compound; symmetry; system; experiment; functional; computed band gap [eV]
Sc2InY3Al6N12; P31m; -; -; PBE0; 3.84
rock-salt InN; Fm-3m; -; InN (phase not stated): band gap = 0.7 eV (typical value); HSE; 1.01
Pt3SeS5; -; sheet; -; PW91; 1.64
MgZnO2; P3m1; (11-20) surface, 8.2 Å film; MgZnO2 (alloy, P63mc): band gap = 4.5 eV (film); GGA-PBEsol; 2.11
ordered In0.5Ga0.5Se0.5Te0.5; P3m1; 2D sheet, 1 monolayer; -; HSE06@PBE; 2.38
3C-GaP; -; -; band gap = 2.3 eV (p-type); GGA-PBE; 1.59
InGaZnO4; R3m; (11-20) surface, 6.6 Å film; bulk InGaZnO4 (phase not stated): band gap = 3.4 eV; vdW-DF; 1.75
δ-GaSe; -; 2D sheet, 3-layer; GaSe (P63mc): band gap = 3.0 eV (film, 2 layers, 77 K, scanning tunnelling spectroscopy); HSE06@PBE; 2.14